crystal & symmetry & case & functional & result & lab value \\
\hline
WSSe & P-6m2, #187 & - & HSE06@PBE & calculated smallest direct gap 2.019 eV & WSSe (alloy, P63/mmc): optical gap = 1.77 eV (1 layer, micro-photoluminescence peak) \\
Ta2PdS6 & - & sheet & PBEsol & work function 5.52 eV & - \\